Computed values

Q: What does PET-OMAD-S+D3(BJ) (machine-learned potential) give for a two-dimensional (2D) nanosheet of ordered Sb2S1.5Te1.5 in #8 (thickness 1 layer)?
A: The enthalpy of formation is -0.10 eV per atom.

Q: What does PET-OMAD-S (machine-learned potential) give for a neutral Hf vacancy (next to 6 Se) in HfSeTe in P3m1 (36-atom cell, from the pure elements) (remark: doubtful: it includes the strain energy of another functional's geometry)?
A: The E_f is 6.55 eV.

Task: estimate the PBEsol result for SnZrSr2O6 in #87.
Answer: lattice constant a 5.720 Å and lattice parameter c 8.258 Å

Task: estimate the LDA result for the B1 CsCl(110) surface (film 4.9 angstroms in thickness) (remark: doubtful: it includes the strain energy of another functional's geometry).
Answer: surface energy 0.22 J/m2

Q: What does PBE+D3(BJ) give for a two-dimensional (2D) nanosheet of Sb2SeSTe in #10 (thickness 1 layer)?
A: The E_vac − E_CBM is 4.70 eV.

Task: estimate the PBEsol result for the (100) surface of Nb2AlN3 in C2/m (4.7 Å film).
Answer: workfunction 4.21 eV

Measurements on undoped NbNaO3 (Pbcm) find a band gap of 3.78 eV (295 K, spectroscopic ellipsometry).
Q: What does HSE06 give for a nitrogen dopant on an oxygen site (N_O) in NbNaO3 in #161 (16.7% N doping)?
A: The calculated width of the largest electronic gap close to E_F is 0.879 eV, the calculated HOMO-LUMO gap is 0.000 eV, the total magnetization of the cell is 1 μ_B and the largest atomic spin magnetic moment is 0.616 μ_B.

Q: What does HSE03 give for a vanadium dopant on a titanium site in TiSrLiH6 in #216 (1 out of 4) (remark: doubtful)?
A: The calculated width of the largest electronic gap close to E_F is 1.076 eV.

Task: estimate the WC result for the (001) surface of La4Y2O9 in C2/m (8.8 Å film).
Answer: calculated E_gap 4.02 eV

Q: What does PBE give for a neutral N vacancy (next to 1 In, 3 Sc and 2 Y) in YSc2InN4 in I-4m2 (32-atom cell) (remark: doubtful)?
A: The total magnetization of the cell is 0.256 μ_B and the largest atomic spin magnetic moment is 0.017 μ_B.

Q: What does PBE give for the rock-salt ZrN(001) surface in #225 (film 11.5 angstroms in thickness)?
A: The DOS near E_F (about ±0.2 eV) is 0.355 states/eV per atom.

Q: What does PET-OMat-S (machine-learned potential) give for tetragonal Fe2As in P4/nmm?
A: The enthalpy of formation is -0.07 eV per atom.

Task: estimate the PBE result for a neutral vacancy on the ruthenium sublattice (V_Ru) in RuAlLa in #74 (+2.25% biaxial strain in the (001) plane of the ordered structure, 24-atom supercell).
Answer: DOS near E_F (about ±0.4 eV) 0.692 states/eV per atom

Task: estimate the SevenNet-l3i5+D3(BJ) (machine-learned potential) result for a two-dimensional (2D) nanosheet of Bi2PCl2I in #31 (thickness 1 layer).
Answer: enthalpy of formation -0.57 eV per atom

Q: What does PBEsol give for a neutral sulfur-on-beryllium antisite defect (S_Be) in ZnBeS2 in #156 (-3% biaxial (0001) strain, 36-atom supercell, elemental reference states) (remark: doubtful: it includes the strain energy of another functional's geometry)?
A: The E_f is 4.12 eV.

Experimentally, AlN (wurtzite, P63mc) has an electron affinity of 1.9 eV (298 K).
Task: estimate the LDA result for the rock-salt AlN(110) surface (film 15.7 angstroms in thickness).
Answer: E_vac − E_CBM 3.53 eV

Task: estimate the MACE-MPA-0 (machine-learned potential) result for a neutral N interstitial in VTaC2 in P4/mmm (32-atom cell, from the pure elements).
Answer: E_f 2.80 eV

Task: estimate the PBEsol result for Bi2O2Se in #139.
Answer: calculated E_gap 0.43 eV

When NbC (Fm-3m) is measured, the formation enthalpy is -140.6 kJ/mol (face-centred cubic).
Task: estimate the PET-MAD-S 1.6 (machine-learned potential) result for cubic NbC.
Answer: enthalpy of formation -0.68 eV per atom

Q: What does r2SCAN give for the ordered CoSi0.25Ge0.75(010) surface in #8 (film 7.3 angstroms in thickness)?
A: The DOS near E_F (about ±0.2 eV) is 0.739 states/eV per atom.

Experiment gives ZrSrO3 (Pnma) a Poisson's ratio of 0.25. Experiment gives ZrSrO3 (perovskite, Pnma) a Young's modulus of 169.5 GPa (ceramic, pressureless sintered, nanoindentation).
Task: estimate the LDA+U result for cubic ZrSrO3 in #221.
Answer: Hill-averaged shear modulus G_H 98.80 GPa, Young's modulus (Voigt–Reuss–Hill average) 249.8 GPa, elastic tensor component C11 371.6 GPa, elastic tensor component C12 78.73 GPa, elastic tensor component C44 75.54 GPa and isotropic Poisson ratio (VRH) 0.264

Task: estimate the PBEsol result for ScInSe3 in #194.
Answer: lattice constant a 4.307 Å, lattice parameter c 16.25 Å, ρ_calc 5.046 g cm⁻³, ⟨d_NN⟩ 2.643 Å and minimum interatomic distance 2.487 Å

Task: estimate the MACE-MPA-0 (machine-learned potential) result for Ni2Co3Si10 in #12.
Answer: average volume per atom 13.1 Å^3/atom

Task: estimate the PBE result for Ni2PtCoSi4 in #11.
Answer: enthalpy of formation -0.52 eV per atom

Task: estimate the PBE result for a neutral vacancy on the aluminum sublattice (V_Al) in ordered Sc0.5Al0.5N in #123 (periodic cell with 32 atoms) (remark: doubtful).
Answer: total magnetization of the cell 0.003 μ_B and largest atomic spin magnetic moment 0.001 μ_B

Q: What does LDA give for the (101) surface of Cu2Al3 in I4/mmm (5.4 Å film)?
A: The DOS near E_F (about ±0.2 eV) is 0.480 states/eV per atom.

Q: What does r2SCAN give for VB in Fm-3m?
A: The DOS near E_F (about ±0.4 eV) is 0.241 states/eV per atom.

Q: What does r2SCAN give for a film with its surfaces parallel to the (001) planes of In2Cd (≈8-Å-thick layer, film plane {111} in the underlying cubic frame, outermost In exchanged for Sn) (remark: doubtful: the k-mesh, or the interpolation on it, may be too coarse)?
A: The DOS near E_F (about ±0.2 eV) is 0.757 states/eV per atom.

Q: What does LDA give for a bismuth dopant on a silicon site (Bi_Si) in β-Si3N4 (1 out of 12) (remark: doubtful)?
A: The total magnetization of the cell is 0.500 μ_B and the largest atomic spin magnetic moment is 0.128 μ_B.

Task: estimate the PET-OMat-S+D3(BJ) (machine-learned potential) result for CdPbTe2 in #160.
Answer: average volume per atom 37.6 Å^3/atom

As measured, MgSiO3 (enstatite, Pbca) has a formation enthalpy of -1549 kJ/mol (298 K).
Task: estimate the PBE+D3(BJ) result for MgSiO3 in R3c (remark: doubtful: it includes the strain energy of another functional's geometry).
Answer: enthalpy of formation -2.67 eV per atom

Q: What does WC give for the HfSiTe(100) surface in #129 (film 5.5 angstroms in thickness) (remark: doubtful: it includes the strain energy of another functional's geometry)?
A: The surface energy is 1.57 J/m2.